Computed values

PBE+U run on NaNi3F7 [Imma] finished: a-axis length = 7.010 Å, lattice parameter b = 10.44 Å, length of lattice vector c = 7.209 Å
GW (G0W0@PBE) run on aluminum nitride (AlN) [Fm-3m] finished: calculated bandgap energy = 6.24 eV [lab value: AlN (phase not stated): band gap 6.28 eV (5 K, direct, optical absorption)]
PBEsol run on cobalt chromate (CoCrO4) [Cmcm] finished: mean density of states in a window of roughly ±0.4 eV centred on E_F = 0.558 states/eV per atom, degree of spin polarisation around E_F = -80.66 %, largest single-site spin moment (m_max) = 2.420 Bohr magnetons
PBEsol run on SrFeO2 [P4/mmm] finished: DOS(E_F) = 0.815 states/eV per atom, average electron speed at the Fermi level = 1.770 10⁵ m/s, degree of spin polarisation around E_F = -99.43 %, largest single-site spin moment (m_max) = 3.474 Bohr magnetons [lab value: ordered moment 3.6 μB (for Fe, 10 K, neutron powder diffraction)]